Rb3Sb2Br9 (P-3m1): theory against experiment

Volume: expt.: 37.89 Å³/atom (diffraction) | calculated: PBE 39.23 Å³/atom; vdW-DF2 39.31 Å³/atom; revPBE+D3 36.7 Å³/atom; r2SCAN 37.16 Å³/atom; r2SCAN0 36.99 Å³/atom; LDA 33.07 Å³/atom; revPBE 43.56 Å³/atom; PBEsol 35.71 Å³/atom; PBE+D3 36.21 Å³/atom; r2SCAN+D3 35.9 Å³/atom; PBE0 38.47 Å³/atom; optB88-vdW 36.11 Å³/atom; vdW-DF-cx 36.02 Å³/atom; B3LYP 41.3 Å³/atom